How well do first-principles methods describe TlAuF6 (P41212)?

### Volume
| source | value | notes |
|---|---|---|
| r²SCAN+rVV10 | 14 Å³/atom | calculated |
| measured | 14.27 Å³/atom | diffraction |